Calculated properties

BLYP run on K2CuIn3Se6 in C2/c (remark: it relaxed far from the starting structure) finished: volume = 32.9 Å³/atom; vs experiment: volume = 28.88 Å³/atom (293 K, diffraction)
r2SCAN+rVV10 run on Ba3V2O8 in R-3m finished: volume = 15.6 Å³/atom; vs experiment: volume = 15.88 Å³/atom (diffraction)
r2SCAN+D4 run on α-antimony telluride finished: lattice constant a = 4.287 Å, lattice constant c = 31.203 Å; vs experiment: a = 4.25 Å
BEEF-vdW run on AlB2-type LuB2 in P6/mmm finished: lattice constant a = 3.236 Å, lattice constant c = 3.710 Å; vs experiment: a = 3.246, c = 3.704 Å (hexagonal)